Calculated properties

## Si₂H₇NS (space group Cc, no. 9), under biaxial strain of -0.75% in the (001) plane
SCAN results
remark: doubtful: the cells may differ in a second way, such as a distortion that only some of them made, so their differences needn't come from the stated change
hole mass (harmonic mean over directions): 1.493 m_e

## CoNi₂CuSn₄ (space group P3m1, no. 156)
PET-OMat-S (machine-learned potential) results
remark: without LO-TO splitting
top optical phonon: 236 cm-1

## TiNb4 (space group I4/m)
LDA results
density of states within about 0.2 eV of the Fermi level: 1.620 states/eV per atom

## WAlSe₄ (space group Cmmm, no. 65)
PET-MAD-S 1.6 (machine-learned potential) results
volume: 22.3 Å³/atom

## BiFeO₃ (space group R3m, no. 160)
GGA-PBEsol results
remark: doubtful
volume: 11.8 Å³/atom
measured: BiFeO3 (R3c): volume = 12.48 Å³/atom (diffraction)

## FePd₈Cu₂ (space group C2/m, no. 12), biaxially strained by +2% in the (001) plane, cell otherwise fixed
GGA-PBEsol results
computed band gap: 0.00 eV

## Ga₂O₃ (space group Pnma, no. 62)
GGA-PBEsol results
computed band gap: 1.51 eV
measured: Ga2O3 (C2/m): band gap = 4.85 eV (300 K)

## K₂TeO₄ (space group I4/mmm, no. 139)
r²SCAN results
elastic constant C13: 30.11 GPa
elastic constant C33: 115.5 GPa
elastic constant C44: 19.07 GPa
Poisson's ratio (Hill average): 0.265
longitudinal speed of sound in a polycrystal: 5.625 km/s
transverse speed of sound in a polycrystal: 3.181 km/s

## NbAgSi2 (space group P4/nmm)
r²SCAN results
bulk modulus: 153 GPa

## cubic BaZrO₃
SevenNet-l3i5+D3(BJ) (machine-learned potential) results
volume: 15.2 Å³/atom
measured: volume = 14.73 Å³/atom (diffraction)

## Na₂Se₅ (space group C2/m, no. 12), under +0.75% shear between [001] and [010]
r²SCAN results
onset of strong absorption (10 per μm): 1.525 eV
reflectance at 589 nm: 44.33 %
refractive index at 589 nm: 4.218
extinction coefficient at 589 nm: 1.755
refractive index at 193 nm: 1.638
extinction coefficient at 193 nm: 1.128

## ScBiS (space group P4/nmm, no. 129)
PET-OMat-S (machine-learned potential) results
remark: without LO-TO splitting
top optical phonon: 298 cm-1

## AgGaS₂ (space group R3m, no. 160), using the AgAlS₂ cell parameters
HSEsol results
computed smallest direct gap: 1.714 eV
hole mass (harmonic mean over directions): 0.545 m_e
median energy of the optical transitions: 5.929 eV
measured: unstrained AgGaS2 (I-42d): band gap = 2.73 eV

## HfZr3Sn2As2 (space group P3m1)
GGA-PBEsol results
density of states within about 0.2 eV of the Fermi level: 0.653 states/eV per atom

## C₂₀H₁₆ (space group P1̄, no. 2), 4.5 GPa
HSE06+D3 results
volume: 7.6 Å³/atom
measured: C20H16 (P-1) at ambient pressure: volume = 9.36 Å³/atom (143 K, diffraction)

## NaAlSTe (space group I212121)
HSE06 results
computed smallest direct gap: 3.575 eV

## Pb4SSe2Te (space group F222), +3% biaxial strain in the (110) plane
GGA-PBEsol results
remark: doubtful: the gap is so narrow that the bands may be crossed or inverted
computed smallest direct gap: 0.199 eV

## VFe2C (space group Pna21), -1.5% uniaxial strain along [100]
GGA-PBEsol results
density of states within about 0.4 eV of the Fermi level: 0.961 states/eV per atom
spin polarisation near the Fermi level: -14.81 %
largest spin moment on one atom: 0.751 μB
energy relative to the unstrained cell: 2.353 meV/atom
uniaxial stress, positive in tension: -5.269 GPa

## MnPt₉Au₂ (space group P4/mmm, no. 123), biaxially strained by +1.5% in the (100) plane, cell otherwise fixed
optB88-vdW results
net moment: 0.38 μB/atom

## Ti2Mo2CN (space group Imm2), -4.5% biaxial strain in the (100) plane, other dimensions held
PET-MAD-S 1.6 (machine-learned potential) results
energy relative to the unstrained cell: 81.98 meV/atom
mean in-plane stress, positive in tension: -26.04 GPa

## Ti₂WP₂ (space group P4/mbm, no. 127), using the Ti₂WB₂ cell parameters
PET-MAD-S 1.6 (machine-learned potential) results
elastic constant C44: 239.7 GPa
Poisson's ratio (Hill average): 0.289
longitudinal speed of sound in a polycrystal: 8.461 km/s
transverse speed of sound in a polycrystal: 4.612 km/s
elastic Debye temperature: 677.8 K

## Ni₃Si (space group Pm3̄m, no. 221)
RPA@PBEsol results
remark: doubtful: it includes the strain energy of another functional's geometry
energy of formation: -0.40 eV/atom
measured: formation enthalpy = -35.5 kcal/mol (298 K)

## CaAl₂S₄ (space group I422, no. 97), +0.8% [100] uniaxial strain
HSEsol results
computed smallest direct gap: 4.659 eV
measured: unstrained CaAl2S4 (Fddd): band gap = 4.83 eV (single crystal, 13 K, optical absorption)

## high-temperature tetragonal La₂NiO₄
GGA-PBEsol results
remark: not the ground state; doubtful
volume: 12.9 Å³/atom
measured: volume = 13.52 Å³/atom (diffraction)

## Cs2SnF6 (space group Fm-3m)
LDA results
bulk modulus: 31 GPa

## PbCdTe₂ (space group P3m1, no. 156)
PET-MAD-S 1.6 (machine-learned potential) results
lowest optical phonon at the zone centre (negative if imaginary): 15.27 cm⁻¹

## MgTa₂S₄ (space group Pnnm, no. 58)
PET-OMat-S (machine-learned potential) results
energy of formation: -1.20 eV/atom

## L11 PtCu, under biaxial strain of +1.6% in the (101̄0) plane
HSE06 results
computed band gap: 0.00 eV

## Hf₃InN₂ (space group P6₃/mmc, no. 194), 16 GPa
PET-OMAD-S (machine-learned potential) results
volume: 13.6 Å³/atom

## BaIrSn (space group P4/nmm)
HSE06 results
computed band gap: 0.00 eV

## ordered Ge₀.₅Sn₀.₅S₀.₅Te₀.₅ (space group P2/m, no. 10)
r²SCAN results
density: 5.673 g/cm³
mean distance to the nearest neighbour: 2.876 Å
lattice constant a: 7.192 Å
lattice constant b: 4.183 Å
lattice constant c: 7.254 Å
β of the conventional cell: 109.7 °

## ordered Ba₀.₅Sr₀.₅GaF₅ (space group C2, no. 5)
EV93 results
computed band gap: 6.40 eV